Calculated properties

Task: estimate the DFT-LDA result for alpha-quartz GeO2 in No. 152 (-1.5% isotropic strain within the (0001) plane).
Answer: lowest optical phonon at the zone centre (negative if imaginary) 130.4 cm⁻¹

Task: estimate the HSE06 hybrid DFT result for TaNbGe in No. 69 (in the unit cell of TaNbSi).
Answer: lowest optical phonon at the zone centre (negative if imaginary) 91.43 cm⁻¹

Task: estimate the GGA-PBEsol result for YSc2Rh3Ni3In3 in No. 44.
Answer: longitudinal speed of sound in a polycrystal 4.562 km/s, transverse speed of sound in a polycrystal 1.839 km/s and elastic Debye temperature 245.6 K

Task: estimate the rev-vdW-DF2 result for HfO2 in No. 60.
Answer: volume 12 Å³ per atom
Measurements on HfO2 (P21/c) find a volume of 11.53 Å³/atom (diffraction).